With DFT (PBE), we obtain for GdTaO4 [P2/c] (remark: without LO-TO splitting) a highest Γ-point phonon frequency of 777 cm⁻¹. Calculations on trigonal CdHgZnSe₃ [P3m1] with PET-OMat-S (machine-learned potential) yield a lowest ω_opt(Γ) (< 0 if imaginary) of 26.57 cm⁻¹. With DFT (PBE), we obtain for orthorhombic CoAgAlSb [Pmn2₁] an E_form of 0.03 eV/atom. Calculations on tetragonal LaLuSc₂O₆ [I-42m] with DFT (PBEsol) yield a V/N of 12.4 A^3/atom. Calculations on stannite-type Cu₂FeSnSe₄ (+1% biaxial strain in the (001) plane) with DFT (PBEsol) yield a V/N of 22.4 A^3/atom. With PBE+D3, we obtain for trigonal ordered In₀.₅Ga₀.₅P [P3m1] (P3m1 order with 38% unlike pairs) (remark: doubtful: it includes the strain energy of another functional's geometry) an energy per atom referenced to the P3m1-ordered phase with 25% unlike pairs of -11.18 meV/atom. Calculations on SrMnSbF [P4/nmm] (+1.5% biaxial strain in the (001) plane, other dimensions held) with r2SCAN meta-GGA yield a largest on-site spin moment of 4.134 μB, a strain energy Es of 3.293 meV/atom and an average in-plane stress (σxx + σyy)/2 (tensile > 0) of 1.682 GPa. Calculations on tetragonal CaIn₂Sn [P4/mmm] (on the lattice of CaSnPb2) with r2SCAN meta-GGA (remark: doubtful) yield a ⟨vF⟩ of 7.221 10⁵ m/s. Calculations on rhombohedral Sc₂BiAlO₆ [R3] with r2SCAN meta-GGA (remark: doubtful: it includes the strain energy of another functional's geometry) yield an E_form of -2.98 eV/atom. With revPBE, we obtain for ScGaAl2O6 [R3] (remark: doubtful) a hole effective mass (harmonic mean over directions) of 1.213 m₀. With PET-MAD-S 1.6 (machine-learned potential), we obtain for monoclinic ordered W₀.₅Mo₀.₅O₃ [P2₁] a lowest ω_opt(Γ) (< 0 if imaginary) of 64.23 cm⁻¹. Calculations on cubic CsPbF₃ [Pm-3m] with DFT (PBEsol) yield a theoretical density of 5.937 g/cm^3, a nearest-neighbor distance averaged over all atoms of 2.603 Å, a length of lattice vector a of 4.807 Å and an average Pb-site bond length (6 nearest neighbors) of 2.403 Å. In the lab, it shows a density of 6 g/cm³ and a = 4.803 Å (298 K, neutron powder diffraction). Calculations on CsCl-type ScAl (+1.5% biaxial strain in the (111) plane) with DFT (PBEsol) yield a lowest ω_opt(Γ) (< 0 if imaginary) of 271.5 cm⁻¹. With DFT (PBEsol), we obtain for CrCoAs [P4/nmm] (+1.5% biaxial strain in the (001) plane) a D(E) averaged from about 0.2 eV below to about 0.2 eV above EF of 0.978 states/eV per atom, a near-EF spin polarization of 65.26 % and a largest on-site spin moment of 2.087 μB. With rSCAN, we obtain for trigonal CoAgGa [P3m1] (spins ferromagnetic) a V/N of 14.6 A^3/atom. With r2SCAN meta-GGA, we obtain for a sheet of V2MoO8 (+1% uniaxial strain along a shortest lattice vector) a length of lattice vector a of 3.645 Å, a b lattice parameter of 18.41 Å, a nearest-neighbor distance averaged over all atoms of 1.711 Å, a height difference Δz between the highest and lowest atoms of 4.334 Å, a smallest first-neighbour distance of oxygen of 1.561 Å and a first-shell O bond distance (max.) of 1.962 Å. Calculations on trigonal ordered Cd₀.₅Zn₀.₅Se₀.₅Te₀.₅ [P3m1] with Stillinger-Weber (force field) yield a lowest ω_opt(Γ) (< 0 if imaginary) of 69.07 cm⁻¹. Calculations on hexagonal ordered PdSe₀.₅Te₀.₅ [P-6m2] (+1% biaxial strain in the (0001) plane) with PET-MAD-S 1.6 (machine-learned potential) yield a strain energy Es of 1.631 meV/atom and an average in-plane stress (σxx + σyy)/2 (tensile > 0) of 1.259 GPa. Calculations on WMoS4 [R3m] with PBE+D3(BJ) yield a V/N of 17.3 A^3/atom. Calculations on a two-dimensional crystal of ordered Sn₀.₅Ge₀.₅Te₂ with DFT-LDA yield a D(E) averaged from about 0.2 eV below to about 0.2 eV above EF of 0.612 states/eV per atom. With PBE+D3(BJ), we obtain for Ge3Si3N8 [Imm2] a hole effective mass (harmonic mean over directions) of 0.778 m₀. Calculations on CaB2SnO6 [R-3] with r2SCAN meta-GGA yield an E_form of -2.66 eV/atom. Calculations on B1 LiCl (-1% biaxial strain in the (001) plane) with PBE+D3(BJ) yield a lowest ω_opt(Γ) (< 0 if imaginary) of 205.0 cm⁻¹. With DFT (PBE), we obtain for a two-dimensional crystal of V₂O₅ (+2.4% uniaxial strain along a shortest lattice vector, other dimensions held) (remark: doubtful) a hole effective mass (harmonic mean over directions) of 4.820 m₀.